When TaNbPt2Au8 in C2/m is calculated with PET-OMat-S (machine-learned potential), the lowest optical phonon frequency at Γ (imaginary shown as negative) is 20.29 1/cm. We ran PET-OMAD-S (machine-learned potential) on TiIr2Cu in P4/mmm and found that its mean atomic volume is 13.5 Å3/atom. We ran GGA-PBEsol on NiAs-type MgTe in P63/mmc (+3% biaxial strain in the (11-20) plane, other dimensions held) (remark: without LO-TO splitting) and found that its ω_max(Γ) is 285 1/cm. When TiNi₆In intermetallic in #123 is calculated with PET-OMat-S (machine-learned potential) (remark: without LO-TO splitting), the ω_max(Γ) is 269 1/cm. When IrNiSn4 in P4/mmm is calculated with r²SCAN, the electronic density of states near the Fermi level (within about 0.2 eV) is 0.301 states/eV per atom. We ran HSE on Fe₂Co intermetallic in #139 (at 12 GPa) and found that its computed energy band gap is 0.00 eV. When delta-WN in #187 (+2% biaxial strain in the (10-10) plane, other dimensions held) is calculated with HSE, the computed energy band gap is 0.00 eV. When Ga₃AlP₃N in #38 is calculated with HSE, the computed min. direct gap is 0.235 eV. We ran r²SCAN on AgInGeO₄ in #82 and found that its G_Hill is 12.82 GPa, its VRH Young's modulus is 36.00 GPa, its C11 is 97.16 GPa, its C12 is 65.47 GPa and its C13 is 58.27 GPa. We ran HSE on InGa₃P₂Sb₂ in #38 and found that its electron effective mass m* is 0.06 m_0. When lithium magnesium antimonide (LiMgSb) in #186 is calculated with WC, the ΔEf is -0.52 eV/atom. We ran PBEsol+SOC on zirconium chromium nitride (Zr₂CrN) in #166 and found that its magnetic moment per atom is 0.83 Bohr magnetons per atom. When Rh₂Co₃Ni intermetallic in #12 is calculated with PBEsol+SOC, the electronic density of states near the Fermi level (within about 0.2 eV) is 1.381 states/eV per atom, the maximum site-projected spin moment is 1.813 μ_B and the maximum magnitude of the site-projected orbital moment is 0.083 μ_B. We ran optB86b-vdW on nickel selenide (NiSe) in #166 and found that its mean atomic volume is 17.7 Å3/atom. As measured, NiSe (P63/mmc) has a volume of 15.51 Å³/atom (diffraction). When PbSi5 in C2/m (+1.2% biaxial strain in the (001) plane) is calculated with PET-OMAD-S (machine-learned potential), the E(ε) − E(0) is 2.797 meV/atom and the average in-plane stress (σxx + σyy)/2 (tensile > 0) is 1.635 GPa. When Y3Ir2Pd in P4/mmm is calculated with LDA, the ΔEf is -0.85 eV/atom. When lithium silver bismuth bromide (Li₂AgBiBr₆) in #146 (on the lattice of Li2AgBiCl6) is calculated with r²SCAN, the computed energy band gap is 2.98 eV. When Ga₂B₃As₃Sb₂ in #44 is calculated with HSE, the mean atomic volume is 18.9 Å3/atom. When copper sulfide (Cu₃S₂) in #155 is calculated with WC, the electronic density of states near the Fermi level (within about 0.2 eV) is 1.025 states/eV per atom. When BaCuSi in P-6m2 is calculated with r²SCAN, the length of lattice vector a is 4.154 Å, the unit-cell edge length c is 5.041 Å, the ρ is 5.047 g cm⁻³ and the average nearest-neighbour interatomic distance is 2.759 Å. We ran r2SCAN+D3(BJ) on Ca₃Sb₂S₄Te₂ in #166 (remark: without LO-TO splitting) and found that its ω_max(Γ) is 319 1/cm. We ran LDA on FeCo₂In₄ intermetallic in #139 (remark: doubtful) and found that its magnetic moment per atom is 0.03 Bohr magnetons per atom. When AuIn3As2Te2 in P-4m2 (at 4 GPa) is calculated with PBEsol+D4, the mean atomic volume is 28.0 Å3/atom. When TlSbF₄ in #5 is calculated with SevenNet-l3i5 (machine-learned potential) (remark: doubtful: it relaxed to a cell whose proportions differ from the given one's by over 8%), the G_Hill is 2.78 GPa, the VRH Young's modulus is 6.97 GPa, the νH is 0.252, the aggregate compressional wave velocity VP is 1.288 km s⁻¹, the transverse elastic wave velocity in the polycrystal is 0.742 km s⁻¹ and the elastic Debye temperature θD is 87.52 K. When RbMgN₃O₆ in #146 (on the lattice of CsMgN3O6) is calculated with r²SCAN, the lowest optical phonon frequency at Γ (imaginary shown as negative) is 66.15 1/cm, the average electronic part of the relative permittivity is 2.534, the directionally averaged long-wavelength refractive index is 1.592 and the birefringence (ne − no) is -0.033. When MgAcSnBr in R-3m is calculated with HSE06+D3(BJ), the computed energy band gap is 1.02 eV. When MnFeInGa intermetallic in #47 (-3% biaxial strain in the (010) plane) is calculated with HSE, the magnetic moment per atom is 1.67 Bohr magnetons per atom. We ran r²SCAN on Y₆SbAs₃Se₂ in #5 (remark: without LO-TO splitting) and found that its ω_max(Γ) is 216 1/cm. We ran SCAN on CaNiCuSi in P-6m2 (remark: doubtful: it includes the strain energy of another functional's geometry) and found that its ΔEf is -0.45 eV/atom. We ran HSE12 on strontium palladium lithium nitride (Sr₂PdLiN) in #123 (remark: without LO-TO splitting) and found that its ω_max(Γ) is 548 1/cm. When Sr₂Ca₂IBr₇ in #8 is calculated with r2SCAN+D3(BJ), the length of lattice vector a is 12.85 Å, the unit-cell edge length b is 8.817 Å, the unit-cell edge length c is 9.944 Å, the ρ is 3.608 g cm⁻³, the average nearest-neighbour interatomic distance is 2.951 Å and the conventional unit cell angle β is 129.7 degrees. When AgGaSe2 in P-4m2 is calculated with GGA-PBEsol, the mean atomic volume is 24.3 Å3/atom. In experiments on AgGaSe2 (I-42d), the volume is 24.26 Å³/atom (diffraction).